Computed values

HSE gives MoWSe4 [P-3m1] a theoretical widest gap near the Fermi level of 1.234 eV and a theoretical gap between filled and empty levels of 1.234 eV. Measurements on Mo0.5W0.5Se2 (monolayer, P63/mmc) find an optical gap of 1.63 eV (monolayer, 12 K, photoluminescence).

GGA-PBEsol predicts that a neutral Zn vacancy (site 3 of 3) in MgHgZn3S5 [Cm] (30-atom cell) (remark: doubtful: the moment doesn't fit the electron count, so bands are partly filled on this k-mesh) has a theoretical widest gap near the Fermi level of 1.163 eV and a theoretical gap between filled and empty levels of 0.000 eV.

PBE+D3(BJ) predicts that a neutral missing selenium atom (v_Se) (site 2 of 5) in monoclinic ordered GaTe0.25Se0.625S0.125 [Pm] (supercell size: 32 atoms) has a theoretical widest gap near the Fermi level of 0.217 eV and a theoretical gap between filled and empty levels of 0.217 eV.

HSEsol gives antifluorite lithium telluride [Fm-3m] a theoretical widest gap near the Fermi level of 3.094 eV and a theoretical gap between filled and empty levels of 3.094 eV.